First-principles data

## CoPtPdMn in Pmmm
DFT-r2SCAN results
net magnetic moment μ: 0.00 μB/atom

## GeSiCSn in R3m
DFT (LDA) results
E_form: 0.22 eV per atom

## Mg2SnGeO6 in R3, -1.6% strain applied along the [1-100] axis
rigid-ion Morse (force field) results
average volume per atom: 10.6 Å³/atom

## rock-salt HfN in Fm-3m
vdW-DF-cx results
average volume per atom: 11.5 Å³/atom
expt.: volume = 11.53 Å³/atom (diffraction)

## hcp Zn in P63/mmc, at 10 GPa
DFT-r2SCAN results
electronic density of states near the Fermi level (within about 0.2 eV): 0.178 states/eV per atom

## TiMoSi4 in F222, +2% axial strain along [100] at fixed cross-section
MACE-MPA-0 (machine-learned potential) results
ΔE vs. the undeformed cell: 5.729 meV atom⁻¹
stress along the uniaxial loading direction (positive for tension): 6.488 GPa

## SnPtSe4, freestanding sheet, under an in-plane biaxial strain of +0.5%
DFT-r2SCAN results
ΔE vs. the undeformed cell: 0.483 meV atom⁻¹
average in-plane stress (tensile positive): 0.464 N/m

## 2H-SnS2 in P-3m1
PBE+D3(BJ) results
frequency of the lowest Γ-point optical mode (negative values denote imaginary frequencies): 201.3 1/cm
average ε_∞: 8.116
expt.: electronic permittivity = 5.7 (along c)

## MgLa2WO6 in R-3
DFT-PBE results
unit cell dimension a: 5.811 Å
c: 13.05 Å
calculated density: 7.595 g/cm^3
mean nearest-neighbour (NN) spacing: 2.112 Å

## TaSiC2 in R3m, -2.4% strain applied along the [1-100] axis
DFT-PBE results
average volume per atom: 12.3 Å³/atom

## Ta3W2C5 in I4/mmm, +0.8% biaxial strain in the (001) plane
PET-OMAD-S (machine-learned potential) results
ΔE vs. the undeformed cell: 2.962 meV atom⁻¹
⟨σ_∥⟩ (tension positive): 5.462 GPa

## Ge3SiO8 in C2, under biaxial strain of +1% in the (001) plane
DFT-PBEsol results
CBM effective mass: 0.51 m0

## MoP2 in C2/m
DFT-PBEsol results
E_form: -0.61 eV per atom

## PbSiC2 in R3m
HSE06@PBE results
computed bandgap energy: 1.33 eV

## Nb3MoRu5Co3 in Pmm2
MACE-MPA-0 (machine-learned potential) results
B_0: 226 GPa

## CdGePBi in R3m
DFT-PBEsol results
E_form: 0.08 eV per atom